NaNH$_{2}$ (#82)
functional: HSE06
computed least direct gap: 3.40 eV

ICl3 (P-1)
functional: HSE06
computed least direct gap: 2.70 eV

Tl$_{2}$CuAuTe$_{2}$ (thallium copper gold telluride) (#31)
functional: HSE06
computed least direct gap: 0.61 eV

SrLaTaO$_{5}$ (strontium lanthanum tantalum oxide) (#36)
functional: HSE06
computed least direct gap: 4.57 eV

LaYS$_{3}$ (lanthanum yttrium sulfide) (#70)
functional: HSE06
computed least direct gap: 2.93 eV
observed: LaYS3 (P21/m): band gap 2.0 eV (at an unstated temperature)

ThTi2N4 (Pnma)
functional: r2SCAN
computed least direct gap: 1.47 eV

RbMgBr$_{3}$ (rubidium magnesium bromide) (#127)
functional: HSE06
computed least direct gap: 4.41 eV

TlBF$_{4}$ (#216)
functional: HSE06
computed least direct gap: 7.58 eV
density: 2.24 g/cm³
energy above competing phases: 54 meV/atom

Li$_{2}$Ba$_{2}$WO$_{6}$ (lithium barium tungsten oxide) (#166)
functional: HSE06
computed least direct gap: 4.61 eV
density: 6.42 g/cm³
energy above competing phases: 2 meV/atom

SrY$_{2}$Se$_{4}$ (strontium yttrium selenide) (#12)
functional: HSEsol
computed least direct gap: 2.64 eV
density: 4.62 g/cm³
energy above competing phases: 16 meV/atom
observed: SrY2Se4 (CaFe2O4 type, Pnma): density 5 g/cm³ (X-ray density)

K$_{2}$PdPo$_{2}$ (#71)
functional: HSE06
computed least direct gap: 1.47 eV

NaIn$_{3}$F$_{6}$ (sodium indium fluoride) (#225)
functional: HSE06
computed least direct gap: 4.06 eV

MgMo2S4 (P-1)
functional: HSE06
computed least direct gap: 1.48 eV

CsPdMoF6 (Imma)
functional: r2SCAN
computed least direct gap: 0.53 eV

CsHgSbTe$_{3}$ (#11)
functional: HSE06
computed least direct gap: 1.65 eV

CsTlSn2Se6 (P1)
functional: HSEsol
computed least direct gap: 1.99 eV
density: 5.41 g/cm³
energy above competing phases: 16 meV/atom

BaFeO$_{3}$ (barium iron oxide) (#160)
functional: r2SCAN
computed least direct gap: 0.61 eV

Ba$_{2}$AsF (#59)
functional: r2SCAN
computed least direct gap: 0.82 eV

AgCuS (Cmcm)
functional: HSE06
computed least direct gap: 1.89 eV
observed: AgCuS (room-temperature orthorhombic (beta), Cmc21): band gap 0.9 eV (optical diffuse reflectance)

HgAuSBr (Pnma)
functional: HSE06
computed least direct gap: 2.48 eV

HgBO2 (P21/c)
functional: r2SCAN+rVV10
computed least direct gap: 3.32 eV

NaNbV$_{2}$O$_{8}$ (sodium niobium vanadium oxide) (#11)
functional: r2SCAN+rVV10
computed least direct gap: 2.93 eV

Pb$_{6}$Mg$_{2}$Ge$_{11}$O$_{30}$ (#143)
functional: r2SCAN+rVV10
computed least direct gap: 3.10 eV

ordered K$_{1.5}$Na$_{0.5}$SO$_{4}$ (#164)
functional: PBE
computed least direct gap: 5.34 eV